Relaxed structures from a DFT study of Re on Y's site in Y3Al5O12 (Ia-3d)

They can include metastable forms and reference structures, such as a clean host or a free molecule. Learned potentials proposed many of the starting structures, and made any amorphous part.

A periodic cell (Al20O48ReY11, charge +3, atomic moments summing to 1 μB), relaxed in r2SCAN with forces of up to 0.16 eV/Å left:
80
Lattice="6.0052 6.0052 -6.0052 6.0052 6.0052 6.0052 6.0052 -6.0052 -6.0052" pbc="T T T"
O 11.859 0.45 -10.132
Al 10.526 -0.001 -9.01
Al 9.026 2.997 -8.993
O 13.155 2.125 -8.655
O 9.416 1.208 -8.399
Al 11.986 2.935 -7.501
O 8.419 3.395 -7.191
O 7.771 -0.367 -6.602
O 12.602 4.185 -6.403
O 6.61 -4.237 -6.347
O 11.419 1.75 -6.345
Al 8.993 -1.499 -5.998
Al 11.993 0.001 -5.977
Y 8.988 1.495 -6.001
Y 14.997 4.508 -6.015
Al 11.994 5.987 -6.003
Al 9.035 4.494 -5.941
O 6.597 1.821 -5.612
O 10.23 -0.376 -5.427
O 13.778 6.371 -5.414
O 7.866 5.647 -5.13
O 8.407 -2.665 -4.776
O 14.424 2.607 -4.827
O 9.602 3.338 -4.756
Y 6.021 -2.94 -4.534
Y 12.034 2.996 -4.501
Al 5.979 3.072 -4.515
O 6.357 -0.614 -4.233
O 12.426 0.577 -4.244
O 11.604 5.392 -4.215
O 8.597 1.238 -3.583
O 15.422 4.796 -3.618
O 9.164 7.126 -3.456
O 4.83 2.411 -3.359
O 7.143 3.892 -3.359
O 13.248 8.412 -3.374
Al 9.02 -2.975 -3.002
Y 4.503 -0.002 -3.006
Al 7.477 0 -3.005
Y 10.511 -0.003 -3.004
Al 9.03 2.97 -3.007
Re 7.511 6 -3.003
Al 10.496 6.003 -3.005
Y 13.511 6.004 -3.005
O 4.83 -2.414 -2.652
O 10.792 2.421 -2.63
O 13.249 3.597 -2.637
O 9.168 4.876 -2.557
O 8.596 -1.238 -2.427
O 2.653 1.228 -2.392
O 5.85 5.557 -1.879
O 6.357 0.613 -1.777
O 11.604 6.617 -1.795
Y 6.02 2.938 -1.479
Al 12.028 2.993 -1.505
Y 12.03 9.014 -1.509
O 9.604 8.671 -1.256
O 8.407 2.663 -1.236
O 3.649 3.41 -1.22
O 7.872 6.359 -0.894
O 4.181 -0.356 -0.595
O 10.233 0.375 -0.582
O 11.367 4.22 -0.41
Y 2.989 1.523 -0.067
Al 9.037 7.515 -0.072
Al 12 -0.004 -0.033
Al 8.995 1.497 -0.013
Al 11.994 6.022 -0.007
Y 8.997 4.48 0.062
O 6.609 4.235 0.335
O 11.418 10.26 0.334
O 5.361 1.784 0.404
O 10.185 6.359 0.589
O 9.654 2.594 1.215
Al 6.021 3.011 1.5
O 8.658 4.775 2.385
O 4.783 3.581 2.623
Al 7.54 6.005 2.999
Al 9.027 9.012 2.982
O 6.421 5.426 4.236

A periodic cell (Al20O48ReY11, charge +2, atomic moments summing to 1.9 μB), relaxed in r2SCAN:
80
Lattice="6.0052 6.0052 -6.0052 6.0052 6.0052 6.0052 6.0052 -6.0052 -6.0052" pbc="T T T"
O 11.857 0.57 -10.095
Al 10.542 -0.005 -9.018
Al 9.038 2.989 -9.008
O 13.236 2.182 -8.608
O 9.417 1.201 -8.411
Al 12.003 2.95 -7.502
O 8.434 3.378 -7.225
O 7.776 -0.36 -6.617
O 6.605 -4.218 -6.377
O 11.404 1.757 -6.365
O 12.615 4.194 -6.403
Al 8.988 -1.501 -6.012
Al 11.977 -0.005 -5.987
Y 8.993 1.507 -6.005
Al 9.02 4.508 -5.993
Y 15.017 4.507 -6.019
O 6.604 1.822 -5.627
O 10.22 -0.379 -5.421
O 13.792 6.368 -5.42
O 7.798 5.632 -5.339
O 8.395 -2.647 -4.784
O 14.422 2.616 -4.823
O 9.609 3.38 -4.775
Y 6.034 -2.957 -4.536
Y 12.024 3.01 -4.514
Al 6.021 3.077 -4.51
O 6.367 -0.6 -4.245
O 12.416 0.589 -4.25
O 11.616 5.397 -4.219
O 8.613 1.247 -3.602
O 15.422 4.798 -3.631
O 9.213 7.139 -3.584
O 4.836 2.419 -3.376
O 7.225 3.815 -3.374
O 13.254 8.406 -3.383
Y 4.516 0.006 -3.008
Al 7.495 0.006 -3.021
Y 10.513 0.01 -3.004
Al 3.027 3.009 -3.024
Al 8.995 3.01 -3.027
Al 10.489 6.022 -3.022
Y 13.518 6.008 -3.017
Re 7.503 6.075 -2.887
O 4.846 -2.42 -2.66
O 13.246 3.605 -2.651
O 10.781 2.445 -2.642
O 8.62 -1.23 -2.436
O 2.65 1.225 -2.409
O 9.201 4.927 -2.416
O 5.784 5.441 -1.857
O 6.38 0.614 -1.791
O 11.616 6.627 -1.81
Y 6.024 2.967 -1.497
Al 12.023 3.009 -1.518
Y 12.039 9.02 -1.511
O 9.62 8.654 -1.26
O 8.414 2.653 -1.233
O 3.632 3.401 -1.228
O 7.793 6.396 -0.831
O 4.211 -0.365 -0.62
O 10.254 0.377 -0.58
O 11.383 4.229 -0.405
Al 9.026 7.525 -0.061
Al 0.047 -0.01 -0.024
Al 5.999 -0.01 -0.012
Y 2.983 1.502 -0.046
Al 9.007 1.496 -0.02
Y 9.007 4.478 0.041
Al 11.996 6.028 -0.019
O 11.412 10.26 0.347
O 5.386 1.785 0.384
O 6.621 4.238 0.352
O 10.182 6.368 0.575
O 9.652 2.601 1.205
Al 6.031 3.004 1.491
O 8.664 4.776 2.385
O 4.793 3.576 2.612
Al 3.03 3.01 2.987
Al 7.536 6.002 2.986
O 6.397 5.414 4.2

A periodic cell (Al20O48ReY11, charge -3, atomic moments summing to 0.9 μB), relaxed in r2SCAN with forces of up to 0.38 eV/Å left:
80
Lattice="6.0052 6.0052 -6.0052 6.0052 6.0052 6.0052 6.0052 -6.0052 -6.0052" pbc="T T T"
O 11.581 0.668 -10.288
Al 10.614 -0.004 -9.01
O 13.275 2.421 -8.53
O 9.402 1.204 -8.442
Al 11.995 2.989 -7.476
O 8.44 3.326 -7.246
O 7.811 -0.392 -6.628
O 6.622 -4.223 -6.412
O 11.329 1.788 -6.361
O 12.604 4.2 -6.343
Al 8.995 -1.541 -6.007
Y 9.006 1.471 -6.023
Al 9.024 4.476 -6.029
Y 15.05 4.51 -5.955
Al 6.043 5.989 -5.953
Al 11.902 -0.05 -5.946
O 6.621 1.773 -5.675
O 7.803 5.611 -5.596
O 13.815 6.377 -5.401
O 10.168 -0.406 -5.34
O 14.472 2.634 -4.85
O 8.381 -2.652 -4.777
O 9.632 3.324 -4.837
Y 6.016 -3.098 -4.499
Al 6.002 2.955 -4.513
Y 12.014 2.965 -4.497
O 6.391 -0.601 -4.234
O 11.657 5.417 -4.209
O 12.271 0.609 -4.125
O 9.437 7.234 -3.703
O 8.67 1.164 -3.632
O 15.42 4.784 -3.594
O 4.782 2.385 -3.365
O 7.24 3.375 -3.41
O 13.233 8.379 -3.389
Y 4.493 0.004 -3.051
Al 7.505 -0.007 -3.014
Al 8.983 2.961 -3.042
Al 10.507 5.996 -2.95
Y 13.546 5.994 -3.022
Al 9.04 9.015 -2.988
Y 10.489 -0.017 -2.943
O 13.229 3.589 -2.667
O 4.82 -2.416 -2.645
O 10.8 2.364 -2.631
O 9.498 4.626 -2.486
O 8.621 -1.222 -2.405
O 2.618 1.199 -2.435
Re 8.15 6.341 -2.203
O 6.372 0.559 -1.803
O 11.716 6.607 -1.8
O 5.507 5.35 -1.67
Al 12.011 3 -1.516
Y 6.08 3.115 -1.543
Y 12.047 9.039 -1.506
O 8.388 2.585 -1.228
O 3.554 3.32 -1.209
O 9.775 8.826 -1.203
O 4.246 -0.404 -0.621
O 10.227 0.364 -0.614
O 11.461 4.211 -0.37
Y 8.956 4.615 -0.168
O 7.601 6.44 -0.183
Al 9.075 7.492 -0.186
Al 6.006 -0.003 -0.012
Y 2.986 1.44 0.021
Al 9.028 1.518 0.004
Al 12.017 5.989 -0.01
O 5.416 1.769 0.325
O 6.572 4.195 0.412
O 11.434 10.224 0.413
O 10.273 6.41 0.626
O 9.618 2.66 1.195
Al 6.002 2.95 1.484
O 8.632 4.779 2.434
O 4.801 3.588 2.598
Al 9.027 2.995 2.961
Al 7.485 5.986 2.996
Al 9.022 8.981 2.979
O 6.351 5.355 4.206

A periodic cell (Al40O96ReY23, charge +4), relaxed in r2SCAN:
160
Lattice="0 0 -12.0104 0 12.0104 0 12.0104 0 0" pbc="T T T"
Al 8.986 1.503 -11.993
Al 3.001 4.507 -11.982
Al 3.028 10.497 -11.951
O 11.438 10.264 -11.668
O 5.341 1.769 -11.602
O 6.61 4.209 -11.634
O 0.616 7.832 -11.599
O 7.768 0.367 -11.391
O 4.209 5.633 -11.364
O 10.232 6.373 -11.406
O 1.889 11.672 -11.078
O 9.67 2.594 -10.777
O 2.402 3.322 -10.764
O 8.43 8.649 -10.795
O 3.573 9.347 -10.757
Al 6.024 2.985 -10.511
Y 0.004 3.1 -10.537
Y 6.047 8.975 -10.517
Al 11.981 9.071 -10.52
O 0.367 5.389 -10.229
O 6.373 6.618 -10.212
O 5.586 11.399 -10.219
O 11.878 0.413 -10.127
O 8.655 4.781 -9.609
O 2.586 7.254 -9.574
O 9.429 10.803 -9.618
O 3.133 1.118 -9.419
O 7.243 2.383 -9.375
O 4.781 3.538 -9.38
O 10.847 8.412 -9.363
O 1.098 9.97 -9.339
Al 4.497 -0.001 -9.012
Y 7.506 0.001 -9.009
Al 10.514 0.005 -9.009
Al 3.027 3.048 -9.003
Al 9.025 3.003 -9.007
Al 1.479 6.005 -9.007
Y 4.516 5.999 -9.01
Al 7.52 6.006 -9.009
Y 10.5 6.005 -9.007
Al 3.049 8.953 -9.011
Al 9.027 9.011 -9.009
Re 1.501 12.003 -9.001
O 1.115 2.074 -8.67
O 10.844 3.602 -8.65
O 4.791 8.466 -8.637
O 7.246 9.629 -8.642
O 3.143 10.881 -8.609
O 9.425 1.211 -8.397
O 2.584 4.757 -8.439
O 8.656 7.231 -8.407
O 11.869 11.613 -7.88
O 5.583 0.609 -7.8
O 6.372 5.392 -7.807
O 0.367 6.623 -7.785
Al 11.984 2.944 -7.495
Y 6.043 3.033 -7.502
Y 0.001 8.909 -7.475
Al 6.03 9.025 -7.506
O 3.574 2.66 -7.26
O 2.404 8.69 -7.256
O 8.427 3.363 -7.22
O 9.671 9.418 -7.238
O 1.903 0.331 -6.967
O 4.209 6.376 -6.654
O 10.232 5.64 -6.608
O 7.766 11.644 -6.627
O 0.614 4.182 -6.413
O 6.613 7.801 -6.382
O 5.341 10.24 -6.415
O 11.439 1.75 -6.346
Al 3.03 1.512 -6.068
Al 5.984 0 -6.008
Al 11.962 0.004 -5.951
Y 8.963 1.509 -5.974
Y 3.004 4.514 -5.984
Al 9.018 4.506 -5.998
Al 6.003 6.008 -6.008
Al 12.007 5.986 -6.001
Al 3.001 7.502 -6.037
Y 9 7.506 -5.995
Al 8.982 10.508 -6.023
Y 2.999 10.477 -5.906
O 0.596 10.259 -5.687
O 6.581 1.787 -5.647
O 5.384 4.219 -5.644
O 11.42 7.806 -5.622
O 10.22 11.64 -5.464
O 4.164 0.355 -5.408
O 7.793 5.638 -5.41
O 1.782 6.376 -5.427
O 2.385 2.591 -4.83
O 9.626 3.365 -4.788
O 3.591 8.624 -4.803
O 8.399 9.384 -4.799
Al 5.993 3.01 -4.503
Y 12.005 3.027 -4.492
Al 0 9.039 -4.499
Y 6.011 8.997 -4.503
O 0.415 0.568 -4.252
O 11.653 5.391 -4.219
O 5.625 6.612 -4.225
O 6.356 11.41 -4.229
O 8.639 1.204 -3.615
O 3.357 4.786 -3.62
O 9.386 7.228 -3.61
O 2.634 10.787 -3.62
O 4.779 2.398 -3.37
O 7.218 3.598 -3.371
O 1.219 8.429 -3.374
O 10.801 9.657 -3.374
Al 1.522 -0.001 -3.004
Y 4.511 0 -3.002
Al 7.492 0.001 -3.004
Y 10.495 0.002 -2.998
Al 3.004 3.005 -3.022
Al 9.007 3.002 -2.999
Y 1.5 6.004 -3.002
Al 4.498 6.003 -3.004
Y 7.505 6.004 -3.003
Al 10.513 6.007 -3.001
Al 3.004 9.004 -2.984
Al 9.008 9.01 -3.006
O 10.801 2.356 -2.631
O 1.219 3.581 -2.633
O 7.219 8.412 -2.635
O 4.779 9.611 -2.637
O 2.634 1.221 -2.387
O 9.386 4.785 -2.396
O 3.358 7.222 -2.389
O 8.639 10.809 -2.39
O 6.356 0.602 -1.779
O 5.625 5.397 -1.782
O 11.654 6.622 -1.784
O 0.416 11.442 -1.755
Al 0 2.974 -1.505
Y 6.011 3.014 -1.503
Al 5.994 9 -1.504
Y 12.007 8.986 -1.512
O 8.401 2.626 -1.207
O 3.591 3.384 -1.205
O 9.627 8.646 -1.217
O 2.387 9.415 -1.179
O 1.782 5.635 -0.579
O 7.793 6.373 -0.596
O 4.167 11.652 -0.598
O 10.229 0.372 -0.536
O 11.42 4.207 -0.382
O 5.385 7.79 -0.363
O 6.585 10.222 -0.36
O 0.598 1.756 -0.32
Y 2.997 1.53 -0.097
Y 9.001 4.505 -0.011
Al 6.004 6.002 0.001
Al 12.007 6.025 -0.002
Y 3.006 7.495 -0.024
Al 9.018 7.505 -0.008
Y 8.968 10.504 -0.031
Al 5.986 12.009 0
Al 11.981 12.007 -0.048

A periodic cell (Al40O96ReY23, charge +2, atomic moments summing to 1.9 μB), relaxed in r2SCAN:
160
Lattice="0 0 -12.0104 0 12.0104 0 12.0104 0 0" pbc="T T T"
Al 8.994 1.502 -11.995
Al 3.002 4.507 -11.995
Al 0.003 6.016 -12.009
Al 6.007 6.004 -12.007
Al 2.991 10.509 -11.953
Al 5.984 12.007 -12.005
O 5.367 1.775 -11.619
O 6.612 4.212 -11.634
O 0.616 7.823 -11.614
O 11.418 10.256 -11.644
O 7.774 0.367 -11.399
O 4.213 5.636 -11.379
O 10.233 6.374 -11.406
O 1.775 11.64 -11.195
O 9.646 2.612 -10.783
O 2.395 3.352 -10.779
O 8.425 8.645 -10.794
O 3.595 9.374 -10.763
Y 0.017 3.042 -10.525
Al 6.019 2.988 -10.51
Y 6.022 8.996 -10.511
Al 0.012 9.065 -10.509
O 0.374 5.394 -10.227
O 6.374 6.618 -10.212
O 5.602 11.398 -10.21
O 11.806 0.587 -10.114
O 3.207 1.106 -9.595
O 8.659 4.784 -9.604
O 2.605 7.25 -9.586
O 9.411 10.808 -9.62
O 7.239 2.39 -9.375
O 4.776 3.543 -9.384
O 10.847 8.423 -9.368
O 1.227 9.823 -9.378
Re 1.501 0 -9.008
Al 4.483 0 -9.008
Y 7.507 -0.001 -9.008
Al 10.531 0 -9.008
Al 3.006 3.002 -9.008
Al 9.029 2.997 -9.004
Al 1.494 6.005 -9.008
Y 4.509 6.005 -9.007
Al 7.52 6.005 -9.008
Y 10.517 6.006 -9.007
Al 3.006 9.008 -9.008
Al 9.029 9.013 -9.011
O 1.228 2.188 -8.638
O 10.847 3.589 -8.647
O 4.776 8.467 -8.632
O 7.24 9.62 -8.641
O 9.411 1.203 -8.397
O 2.604 4.761 -8.429
O 8.659 7.226 -8.41
O 3.207 10.904 -8.421
O 11.806 11.423 -7.902
O 5.602 0.611 -7.805
O 6.374 5.393 -7.804
O 0.374 6.617 -7.789
Al 0.012 2.945 -7.507
Y 6.022 3.014 -7.505
Y 0.017 8.969 -7.49
Al 6.019 9.023 -7.506
O 3.595 2.635 -7.253
O 8.424 3.365 -7.222
O 2.396 8.659 -7.237
O 9.646 9.399 -7.233
O 1.775 0.37 -6.82
O 10.233 5.636 -6.61
O 4.214 6.374 -6.636
O 7.774 11.643 -6.617
O 11.418 1.755 -6.372
O 0.616 4.188 -6.402
O 6.612 7.798 -6.382
O 5.367 10.235 -6.396
Al 2.991 1.501 -6.062
Al 5.984 0.003 -6.011
Al 12.007 0 -6.006
Y 8.991 1.503 -5.994
Y 3.007 4.503 -5.997
Al 9.017 4.504 -6.002
Al 0.003 5.994 -6.007
Al 6.007 6.006 -6.008
Al 3.002 7.504 -6.021
Y 9.011 7.507 -6.002
Y 2.986 10.493 -5.965
Al 8.994 10.509 -6.02
O 0.607 10.239 -5.656
O 6.589 1.785 -5.643
O 5.393 4.219 -5.641
O 11.416 7.801 -5.632
O 10.237 11.635 -5.465
O 4.166 0.36 -5.419
O 7.796 5.637 -5.408
O 1.789 6.369 -5.415
O 2.387 2.606 -4.82
O 9.62 3.366 -4.788
O 3.597 8.635 -4.798
O 8.402 9.384 -4.795
Al 5.996 3.005 -4.504
Y 12.006 3.01 -4.505
Al 0 9.024 -4.501
Y 6.003 9.004 -4.505
O 0.398 0.579 -4.247
O 11.647 5.395 -4.222
O 5.631 6.61 -4.222
O 6.354 11.414 -4.224
O 8.639 1.204 -3.615
O 3.366 4.786 -3.613
O 9.382 7.225 -3.608
O 2.629 10.791 -3.614
O 4.78 2.398 -3.372
O 7.217 3.6 -3.371
O 1.213 8.416 -3.367
O 10.8 9.639 -3.371
Al 1.509 0 -3.003
Y 4.497 0 -3.002
Al 7.494 0 -3.002
Y 10.505 0 -3.002
Al 2.999 3.001 -3.013
Al 9.006 2.999 -3.001
Y 1.501 6.005 -3.003
Al 4.5 6.005 -3.003
Y 7.507 6.004 -3.003
Al 10.512 6.005 -3.003
Al 2.999 9.009 -2.992
Al 9.006 9.011 -3.004
O 10.8 2.371 -2.634
O 1.214 3.593 -2.639
O 7.217 8.41 -2.635
O 4.78 9.613 -2.633
O 2.628 1.219 -2.39
O 9.382 4.786 -2.398
O 3.366 7.224 -2.393
O 8.639 10.806 -2.39
O 6.354 0.597 -1.781
O 5.631 5.4 -1.783
O 11.647 6.615 -1.783
O 0.398 11.432 -1.758
Al 0 2.987 -1.504
Y 6.003 3.006 -1.5
Al 5.996 9.005 -1.501
Y 12.006 9 -1.501
O 8.402 2.626 -1.21
O 3.597 3.376 -1.207
O 9.62 8.644 -1.217
O 2.387 9.405 -1.185
O 1.789 5.641 -0.591
O 7.796 6.373 -0.598
O 4.166 11.65 -0.585
O 10.237 0.376 -0.541
O 11.416 4.209 -0.373
O 5.393 7.791 -0.364
O 6.589 10.225 -0.363
O 0.607 1.771 -0.349
Al 12.007 0 0.001
Y 2.986 1.517 -0.039
Y 9.01 4.503 -0.003
Y 3.007 7.507 -0.008
Al 9.017 7.506 -0.003
Y 8.992 10.507 -0.011

A periodic cell (Al40O96ReY23), relaxed in r2SCAN:
160
Lattice="0 0 -12.0104 0 12.0104 0 12.0104 0 0" pbc="T T T"
Al 12.007 0.004 -11.982
Y 2.962 1.494 -11.986
Al 8.997 1.502 -12.001
Al 3.005 4.504 -12.008
Y 9.02 4.499 -12.005
Al 0.005 6.007 -12.005
Al 6.009 6.004 -12.008
Y 3.004 7.512 -12.006
Al 2.976 10.512 -11.965
Y 9.004 10.512 -12.008
Al 5.984 12.008 -12.002
O 5.394 1.782 -11.634
O 6.612 4.215 -11.638
O 0.61 7.811 -11.632
O 11.393 10.24 -11.638
O 7.78 0.367 -11.404
O 4.22 5.635 -11.397
O 10.229 6.376 -11.404
O 1.738 11.619 -11.317
O 9.618 2.626 -10.791
O 2.395 3.376 -10.788
O 8.416 8.642 -10.794
O 3.62 9.381 -10.779
Y 0.04 2.978 -10.502
Al 6.016 2.992 -10.51
Y 6.009 9.011 -10.507
Al 0.027 9.053 -10.507
O 11.7 0.664 -10.165
O 0.379 5.406 -10.225
O 6.38 6.612 -10.218
O 5.619 11.399 -10.211
O 3.313 1.156 -9.672
O 8.656 4.787 -9.606
O 2.634 7.232 -9.604
O 9.394 10.808 -9.619
O 7.233 2.395 -9.375
O 4.787 3.575 -9.384
O 10.832 8.423 -9.375
O 1.265 9.7 -9.4
Re 1.501 0.001 -9.011
Al 4.466 0 -9.008
Y 7.506 -0.001 -9.009
Al 10.546 0 -9.008
Al 3.006 2.974 -9.012
Al 9.029 2.994 -9.006
Al 1.508 6.005 -9.008
Y 4.508 6.006 -9.008
Al 7.521 6.005 -9.008
Y 10.527 6.006 -9.008
Al 3.006 9.037 -9.005
Al 9.029 9.017 -9.011
O 1.265 2.309 -8.617
O 10.832 3.588 -8.641
O 4.787 8.436 -8.633
O 7.233 9.615 -8.642
O 9.394 1.203 -8.398
O 2.634 4.778 -8.412
O 8.656 7.223 -8.41
O 3.312 10.855 -8.345
O 11.701 11.347 -7.853
O 5.619 0.61 -7.806
O 6.38 5.399 -7.799
O 0.379 6.605 -7.792
Al 0.027 2.957 -7.51
Y 6.009 2.999 -7.51
Y 0.04 9.033 -7.516
Al 6.016 9.018 -7.506
O 3.62 2.63 -7.238
O 8.416 3.368 -7.222
O 2.396 8.635 -7.228
O 9.619 9.384 -7.226
O 1.738 0.391 -6.698
O 10.229 5.635 -6.612
O 4.22 6.376 -6.619
O 7.78 11.643 -6.613
O 11.393 1.77 -6.379
O 0.61 4.199 -6.385
O 6.612 7.795 -6.378
O 5.394 10.228 -6.382
Al 2.976 1.499 -6.05
Al 5.984 0.003 -6.014
Y 9.004 1.498 -6.009
Y 3.004 4.499 -6.01
Al 9.015 4.503 -6.006
Al 0.005 6.003 -6.012
Al 6.009 6.006 -6.009
Al 3.005 7.507 -6.009
Y 9.02 7.511 -6.012
Y 2.963 10.517 -6.03
Al 8.997 10.509 -6.016
Al 12.008 12.007 -6.035
O 6.597 1.786 -5.64
O 5.4 4.22 -5.64
O 11.413 7.799 -5.644
O 0.607 10.23 -5.632
O 4.181 0.367 -5.42
O 7.798 5.637 -5.405
O 1.792 6.37 -5.404
O 10.226 11.635 -5.434
O 2.392 2.623 -4.809
O 9.612 3.368 -4.789
O 3.6 8.646 -4.797
O 8.4 9.381 -4.793
Al 5.998 3.002 -4.506
Y 12.009 2.998 -4.51
Y 5.993 9.014 -4.508
Al 12.008 9.011 -4.504
O 0.368 0.596 -4.23
O 11.643 5.401 -4.222
O 5.635 6.609 -4.22
O 6.356 11.413 -4.221
O 8.633 1.209 -3.609
O 3.37 4.787 -3.607
O 9.378 7.222 -3.608
O 2.623 10.793 -3.603
O 4.784 2.396 -3.374
O 7.215 3.603 -3.371
O 1.21 8.406 -3.367
O 10.793 9.621 -3.374
Al 1.494 0 -3.003
Y 4.486 0 -3.003
Al 7.492 0 -3.003
Y 10.506 0 -3.003
Al 2.997 2.996 -3.005
Al 9.004 2.999 -3.002
Y 1.501 6.005 -3.004
Al 4.502 6.005 -3.003
Y 7.506 6.005 -3.004
Al 10.511 6.005 -3.004
Al 2.997 9.014 -3.001
Al 9.004 9.011 -3.004
O 10.792 2.389 -2.633
O 1.211 3.604 -2.639
O 7.215 8.407 -2.635
O 4.784 9.614 -2.632
O 2.623 1.217 -2.403
O 9.378 4.788 -2.4
O 3.37 7.224 -2.4
O 8.633 10.801 -2.396
O 6.356 0.598 -1.785
O 5.634 5.401 -1.786
O 11.643 6.609 -1.785
O 0.369 11.415 -1.776
Y 5.993 2.997 -1.498
Al 12.007 2.999 -1.502
Al 5.998 9.008 -1.501
Y 12.009 9.012 -1.497
O 8.4 2.63 -1.213
O 3.6 3.365 -1.209
O 9.613 8.642 -1.218
O 2.392 9.387 -1.197
O 10.226 0.376 -0.573
O 1.792 5.641 -0.602
O 7.798 6.373 -0.602
O 4.181 11.644 -0.585
O 0.607 1.78 -0.374
O 11.413 4.211 -0.363
O 5.4 7.79 -0.366
O 6.597 10.225 -0.366
Al 9.015 7.508 -0.001

A periodic cell (Al40O96ReY23, charge -2, atomic moments summing to 1.9 μB), relaxed in r2SCAN with forces of up to 0.11 eV/Å left:
160
Lattice="0 0 -12.0104 0 12.0104 0 12.0104 0 0" pbc="T T T"
Al 5.978 0.01 -11.99
Y 2.935 1.516 -11.981
Y 9.024 4.49 -12.009
Y 3.001 7.516 -12.001
Y 8.989 10.498 -12.006
O 0.59 7.78 -11.679
O 11.352 10.188 -11.677
O 5.417 1.802 -11.636
O 6.62 4.221 -11.642
O 1.695 11.549 -11.478
O 7.783 0.363 -11.403
O 4.247 5.663 -11.429
O 10.221 6.369 -11.414
O 9.597 2.627 -10.811
O 2.469 3.485 -10.763
O 8.385 8.628 -10.805
O 3.627 9.378 -10.801
Y 0.068 2.972 -10.526
Al 6.022 3.008 -10.504
Y 5.988 9.016 -10.5
Al 11.996 8.989 -10.53
O 11.518 0.539 -10.312
O 0.388 5.426 -10.238
O 6.399 6.599 -10.227
O 5.618 11.416 -10.208
Re 1.502 0.729 -9.739
O 8.657 4.778 -9.617
O 2.674 7.196 -9.641
O 9.363 10.779 -9.609
O 3.496 1.303 -9.548
O 7.231 2.394 -9.373
O 4.841 3.658 -9.361
O 10.764 8.396 -9.398
O 1.219 9.431 -9.404
Y 7.507 0 -9.01
Al 9.036 2.981 -9.02
Al 3.072 3.084 -8.984
Al 1.518 6.019 -9.016
Y 4.524 6.034 -9.003
Al 7.524 5.991 -9.01
Y 10.535 6.002 -9.017
Al 2.98 9.036 -9.002
Al 8.999 9 -9.009
Al 4.462 11.968 -8.952
Al 10.552 11.953 -8.967
O 10.818 3.585 -8.645
O 4.809 8.355 -8.639
O 7.208 9.61 -8.647
O 1.308 2.469 -8.548
O 9.396 1.199 -8.415
O 2.664 4.831 -8.364
O 8.644 7.206 -8.406
O 3.496 10.686 -8.317
O 5.651 0.599 -7.778
O 6.397 5.405 -7.783
O 0.374 6.585 -7.799
O 11.518 11.319 -7.685
Y 0.025 9.088 -7.551
Al 0.007 3.001 -7.493
Y 6.025 2.997 -7.497
Al 5.999 9.007 -7.506
O 3.661 2.667 -7.187
O 8.418 3.365 -7.232
O 2.384 8.611 -7.212
O 9.567 9.354 -7.219
O 10.221 5.631 -6.621
O 4.233 6.386 -6.585
O 7.806 11.648 -6.609
O 1.784 0.395 -6.429
O 11.386 1.792 -6.377
O 0.605 4.222 -6.364
O 6.615 7.79 -6.374
O 5.447 10.22 -6.352
Y 2.978 10.553 -6.087
Al 6.014 0 -5.998
Al 3.017 1.52 -5.988
Y 9.025 1.491 -6.015
Y 3.017 4.519 -5.995
Al 9.009 4.501 -6.016
Al 0.002 6.014 -6.02
Al 6.016 6.011 -6.002
Al 3.007 7.519 -5.992
Y 9.015 7.512 -6.013
Al 9.015 10.507 -6.006
Al 0.023 12.003 -6.035
O 11.401 7.789 -5.655
O 6.629 1.796 -5.627
O 5.42 4.226 -5.625
O 0.619 10.214 -5.609
O 4.249 0.39 -5.393
O 7.8 5.631 -5.399
O 1.79 6.38 -5.392
O 10.205 11.64 -5.353
O 2.413 2.67 -4.779
O 9.596 3.371 -4.798
O 3.613 8.657 -4.788
O 8.398 9.376 -4.788
Y 0.002 2.991 -4.515
Al 6.01 3.004 -4.498
Y 5.999 9.015 -4.51
Al 12.007 8.993 -4.517
O 0.329 0.632 -4.194
O 11.637 5.406 -4.227
O 5.646 6.613 -4.212
O 6.369 11.409 -4.205
O 8.615 1.218 -3.597
O 3.379 4.805 -3.603
O 9.368 7.214 -3.612
O 2.629 10.801 -3.583
O 4.793 2.406 -3.367
O 7.215 3.615 -3.363
O 1.212 8.393 -3.379
O 10.781 9.587 -3.385
Al 1.485 0.007 -3.017
Y 4.479 0.009 -3
Al 7.49 0.001 -2.99
Al 2.998 3.012 -2.997
Al 8.995 3.003 -3.01
Y 1.502 6.011 -3.01
Al 4.509 6.016 -2.999
Y 7.507 6.003 -3.003
Al 10.505 6.001 -3.015
Al 3.001 9.021 -3.013
Al 8.998 9.004 -3.009
Y 10.489 12.005 -3.033
O 10.766 2.421 -2.661
O 1.206 3.627 -2.648
O 7.214 8.4 -2.63
O 4.793 9.623 -2.63
O 2.615 1.229 -2.424
O 9.372 4.791 -2.404
O 3.377 7.229 -2.406
O 8.616 10.784 -2.403
O 6.357 0.608 -1.777
O 5.642 5.405 -1.79
O 11.635 6.604 -1.804
O 0.339 11.365 -1.83
Y 5.989 3 -1.489
Al 11.982 3.018 -1.537
Al 6.005 9.018 -1.499
Y 11.997 8.995 -1.517
O 8.394 2.633 -1.22
O 3.603 3.395 -1.226
O 9.593 8.626 -1.225
O 2.398 9.365 -1.22
O 10.172 0.351 -0.657
O 1.798 5.649 -0.626
O 7.798 6.365 -0.614
O 4.196 11.646 -0.583
O 0.534 1.753 -0.484
O 11.411 4.227 -0.394
O 5.417 7.799 -0.37
O 6.596 10.233 -0.364
Al 11.941 11.986 -0.083
Al 8.992 1.495 -0.006
Al 3.031 4.538 -0.016
Al 0.005 5.998 -0.011
Al 6.018 6.012 -0.002
Al 9.003 7.499 -0.003
Al 2.996 10.494 0.001
